DFT results

We ran PET-MAD-S 1.6 (machine-learned potential) on trigonal Ga2AlAs2Sb (P3m1) and found that its formation energy is -0.40 eV per atom.
When a neutral V(Ga) center (site 3 of 3) in a sheet of gallium monotelluride (GaTe) (periodic cell with 36 atoms) is calculated with PBE, the vertical distance between the top and bottom atoms is 5.456 Å, the average nearest-neighbor outward relaxation at the defect site is 0.250 Å and the maximum displacement of a host atom from its unrelaxed position is 0.560 Å.
When the (11-20) surface of rhombohedral ZrTiN2 (R-3m) (thickness t = 9.3 Å) is calculated with PBEsol, the computed E_g is 0.00 eV.
When a freestanding sheet of rhombohedral Bi2Te2S (R-3m) (layer number N = 1) is calculated with HSE06@PBE, the CBM depth below vacuum is 4.21 eV.
When the (100) surface of orthorhombic TaW (Cmmm) (thickness t = 8.1 Å) is calculated with vdW-DF, the DOS within ~0.2 eV of E_F is 1.039 states/eV per atom.
We ran PBE+D3 on triclinic Li4SnGe3N4O4 (P1) and found that its electron effective mass m* is 0.38 m_e.
When Ti substituting for Sc in thortveitite (Sc2Si2O7) (C2/m) (1 in 10) is calculated with RPBE (remark: doubtful: it includes the strain energy of another functional's geometry), the energy of substitution is 2.36 eV.
We ran LDA on a freestanding sheet of tetradymite-type Sb2SeTe2 (R-3m) (2 monolayers) and found that its ionization energy is 5.00 eV.
We ran PBE+D3 on a freestanding sheet of Janus SnSSe (3 monolayers) (remark: doubtful) and found that its CBM depth below vacuum is 5.07 eV.
We ran PBE+D3(BJ) on a sheet of Ga2TeSe (P3m1) (1 layer) (remark: doubtful) and found that its CBM depth below vacuum is 4.17 eV.
When B20 nickel monosilicide is calculated with LDA (remark: doubtful: it includes the strain energy of another functional's geometry), the formation energy is -0.47 eV per atom. Experiment gives NiSi (Pnma) a formation enthalpy of -83.9 kJ/mol, or -0.435 eV/atom (298 K).
When the (111) surface of cubic lanthanum hexaboride (LaB6) (Pm-3m) (thickness t = 4.8 Å) is calculated with r²SCAN (remark: doubtful: it includes the strain energy of another functional's geometry), the surface energy σ is 1.71 J/m^2.
We ran PBEsol on vacancy-ordered double perovskite Cs2SnBr6 (Fm-3m) and found that its highest zone-center phonon frequency of the computed cell is 205.8 cm-1.
When the (010) surface of TiGeO4 (Cmmm) (12.9 Å film) is calculated with WC, the CBM depth below vacuum is 6.43 eV.
We ran HSE06@PBE on a Se(S) center (site 2 of 6) in trigonal HfZrSnS6 (P3m1) (1-in-24 replacement) and found that its computed largest gap near E_F is 1.704 eV and its computed E_gap (HOMO-LUMO) is 1.704 eV.
We ran PBEsol on the (100) surface of tetragonal zirconium silicon sulfide (ZrSiS) (P4/nmm) (thickness t = 7.0 Å) (remark: doubtful: the gap is so narrow that the bands may be crossed or inverted) and found that its computed E_g is 0.02 eV. Measurements on bulk ZrSiS (tetragonal layered, P4/nmm) find a band gap of 0 eV (metallic, no gap).